orthorhombic Cd16Zn16Se31S [Imm2] was studied in HSEsol, where its volume equals 24.9 A^3/atom.
triclinic C4N5S3 [P-1] was studied in r2SCAN+rVV10, where its volume equals 13.7 A^3/atom. Measurements on C4N5S3 (P21/c) find a volume of 13.66 Å³/atom (293 K, diffraction).
Within DFT-PBEsol, murdochite-type Ni6MnO8 [Fm-3m] is found to have a volume of 9.2 A^3/atom. In experiments on it, the volume is 9.60 Å³/atom (diffraction).
Within DFT-HSE06, HfNF [P21/c] is found to have a volume of 12.5 A^3/atom.
orthorhombic K2ZnTe2 [Ibam] was studied in r2SCAN+rVV10, where its volume equals 34.7 A^3/atom.
Within DFT-r2SCAN, tetragonal V2Ga5 [P4/mbm] is found to have a volume of 15.4 A^3/atom. Experimentally, it has a volume of 15.47 Å³/atom (diffraction).
orthorhombic SrTa2O4 [Pbcm] was studied in DFT-HSE06, where its volume equals 13.2 A^3/atom.
Within DFT-r2SCAN, cubic Ta4Ni2N [Fd-3m] is found to have a volume of 13.7 A^3/atom.
cubic SrMgCu4 [F-43m] was studied in DFT-r2SCAN, where its volume equals 16.5 A^3/atom.
tetragonal Pd4Ag5 [I4/mmm] was studied in DFT-r2SCAN, where its volume equals 16.1 A^3/atom.
orthorhombic TbAuAl2 [Cmcm] was studied in DFT-r2SCAN, where its volume equals 19.3 A^3/atom.
Within r2SCAN+rVV10, LiAgO [I4/mmm] is found to have a volume of 13.0 A^3/atom.